DFT results

According to r²SCAN0, orthorhombic Ba2YGaTe5 [Cmc21, No. 36] has a volume per atom of 36 Å^3/atom. When it is measured, the volume is 34.73 Å³/atom (153 K, diffraction).

According to LDA, ZnCr2O4 [Fd-3m] has a formation energy from the elements of -2.1 eV atom⁻¹. Measurements on it find a formation enthalpy of -1548.1 kJ/mol, or -2.2921 eV/atom (298 K).

At the PBE level, hexagonal LiIO3 (remark: of the electrons alone, at long wavelengths) shows a refractive index n of 1.90 and an optical anisotropy Δn of 0.141. In the lab, it shows a refractive index of 1.86 (single crystal) and a size of the birefringence of 0.15 (α, single crystal, approximate, no - ne).

At the revPBE level, vacancy-ordered layered perovskite Cs3Bi2Br9 shows a volume per atom of 47 Å^3/atom. In the lab, it shows a volume of 38.79 Å³/atom (diffraction).

At the LAK level, orthorhombic NdGaO3 [Pnma, No. 62] (remark: without LO-TO splitting) shows a highest Γ-point phonon frequency of 672 cm^-1.

According to LDA, Ba2YCu4O8 [Cmmm] has a m_spin(Cu) of 0.00 μB.

At the HSEsol level, Ca4GdO(BO3)3 [Cm] (remark: in its own antiferromagnetic order) shows a magnetic moment per atom of 0.0 μB per atom.

At the MS2 level, UO2 [Fm-3m] shows an a-axis lattice constant of 5.420 angstrom. In the lab, UO2 (Fm-3m) shows a = 5.471 Å (fluorite).

At the HSEsol level, monoclinic Ga2Se3 shows an a-axis lattice constant of 6.644 angstrom, a b of 11.666 angstrom, a cell parameter along the c axis of 6.621 angstrom and an angle β between lattice vectors a and c of 108.64 deg. As measured, it has a = 6.661, b = 11.652, c = 6.649 Å (X-ray powder diffraction, on the paper's own axes).

At the PBE level, cubic FeAl2O4 [Fd-3m, No. 227] (remark: in its own antiferromagnetic order) shows a magnetic moment per atom of 0.0 μB per atom.

At the revPBE level, melilite-type Sr2CdGe2OS6 shows a volume per atom of 26 Å^3/atom.

According to HSE06+D3, B1 LiCl has an elastic stiffness coefficient c33 of 73.6 GPa, an elastic stiffness coefficient c44 of 30.2 GPa and an elastic stiffness coefficient c66 of 30.2 GPa. When LiCl (Fm-3m) is measured, the C44 is 24.9 GPa (300 K).

According to B3LYP, Sn2P2Se6 [P21/c] (remark: it relaxed far from the starting structure) has a calculated minimum vertical gap between the valence and conduction bands of 2.85 eV. Measurements on it find a band gap of 1.73 eV (single crystal).

According to HSE06, corrected for spin-orbit coupling, tetragonal Sr2ZnSn2OS6 [P-421m, No. 113] has a calculated minimum vertical gap between the valence and conduction bands of 3.18 eV. Experiment gives it a band gap of 3.52 eV (tetragonal).

At the PBEsol level, monoclinic Ga2O3 shows a high-frequency relative permittivity of 4.18. As measured, it has an electronic permittivity of 3.57 (β).

At the r²SCAN0 level, cubic Laves phase ZrCo2 shows a formation energy from the elements of -0.2 eV atom⁻¹. In the lab, it shows a formation enthalpy of -107 kJ/mol (298 K, direct synthesis calorimetry).

At the RPBE level, rock-salt SrS [Fm-3m] (remark: without LO-TO splitting) shows a highest Γ-point phonon frequency of 160 cm^-1. Measurements on it find a zone-centre TO phonon of 194 cm⁻¹ (NaCl type).

According to MS2, PbFCl-type SrClF has an a-axis lattice constant of 4.118 angstrom and a cell parameter along the c axis of 6.974 angstrom. As measured, it has a = 4.126 Å (PbFCl type).

According to r²SCAN+D4, NaNO2 [Imm2] has an effective isotropic shear modulus μ of 13.2 GPa, a Young's modulus (isotropic average) of 34.9 GPa, an isotropic Poisson's ratio of 0.317, an elastic stiffness coefficient c11 of 38.9 GPa, an elastic stiffness coefficient c12 of 26.3 GPa and an elastic stiffness coefficient c13 of 11.6 GPa.

At the PBE0 level, orthorhombic SrMgSnSe4 [Fdd2, No. 43] (on the r2SCAN+rVV10 structure) shows a calculated VBM–CBM gap of 3.5 eV. Experiment gives SrMgSnSe4 (orthorhombic) a band gap of 1.8 eV.

According to revPBE+D3, Cr2AlC MAX phase has a formation energy from the elements of -0.2 eV atom⁻¹.

According to r2SCAN, tetragonal Nd4InSbS9 [P43212, No. 96] (remark: 4f levels left out) has a calculated minimum vertical gap between the valence and conduction bands of 2.59 eV.

At the G0W0@r²SCAN level, rhombohedral Sb2Te3 [R-3m, No. 166] (on the r2SCAN+rVV10 structure) shows a calculated minimum vertical gap between the valence and conduction bands of 0.45 eV.

At the AM05 level, rock-salt PbTe [Fm-3m, No. 225] shows an effective isotropic shear modulus μ of 26.4 GPa, a Young's modulus (isotropic average) of 65.4 GPa, an isotropic Poisson's ratio of 0.240, an elastic stiffness coefficient c11 of 118 GPa, an elastic stiffness coefficient c12 of 4.0 GPa and an elastic stiffness coefficient c13 of 4.0 GPa. When PbTe (Fm-3m) is measured, the shear modulus is 21.1 GPa (300 K, from measured sound speeds, ultrasonic pulse-echo), the Young's modulus is 54.1 GPa (rock salt, ultrasonic sound velocity), the Poisson's ratio is 0.27 (cubic, polycrystal, 293 K), the C11 is 107.95 GPa (single crystal, 303.2 K) and the C12 is 7.7 GPa (single crystal, 298 K, adiabatic).